Computed values

- LuYO3 (space group P-3m1), -0.5% biaxial strain parallel to (0001): PBEsol computed bandgap 4.24 eV
- cubic perovskite ZrBaO3: GW (G₀W₀@LDA) computed bandgap 4.84 eV; vs measured: band gap 4.8 eV (cubic perovskite, powder, UV-visible spectroscopy)
- Sc5Y2BN8 (space group P3m1), at p = 9 GPa: PBE (remark: doubtful: the gap is so narrow that the bands may be crossed or inverted) computed bandgap 0.13 eV
- InBN2 (space group P-6m2): r2SCAN computed bandgap 0.00 eV